Computed values

InGaAlVAs4 (space group Pm, No. 6) (uniaxial strain ∥ [100]: +1.6%) was studied in DFT-PBEsol, where its softest optical mode frequency at q = 0 (negative if unstable) equals 39.10 1/cm.
Within rMS-RPBEl, ordered Cd0.2Zn0.8Se0.4Te0.6 (space group R3m, No. 160) is found to have a formation enthalpy of -0.5 eV atom⁻¹.
Within DFT-PBEsol, MgWRh2 (space group P4/mmm, No. 123) ((100) in-plane biaxial strain of +3%) (remark: without LO-TO splitting) is found to have a highest phonon wavenumber at q = 0 (without LO–TO splitting) of 251 1/cm.
Within DFT-HSE06, Cu3TaTe4 (space group P-43m, No. 215) is found to have a calculated direct band gap of 2.293 eV.
Ti4PAsBiSb (space group P2/m) was studied in HISS+SOC, where its cell volume per atom equals 19 A^3/atom.
Experiment gives ZnV2O6 (C2) an optical gap of 2.09 eV (from a Tauc plot for an indirect gap, at an unstated temperature, by diffuse reflectance, on a powder). Within PBEsol+U+D3(BJ)-ATM, ZnV2O6 (space group C2) (remark: doubtful: this method may have relaxed the cell to another structure than the given one) is found to have a calculated band gap of 2.8 eV.
Within DFT-PBEsol, ordered CuIn0.5Al0.5SSe (space group P1, No. 1) is found to have a cell volume per atom of 21 A^3/atom.
Within r2SCAN+D3(BJ)-ATM, CsSrCO3F (space group P-6m2, No. 187) ((11-20) in-plane biaxial strain of +0.75%) is found to have a cell volume per atom of 18 A^3/atom.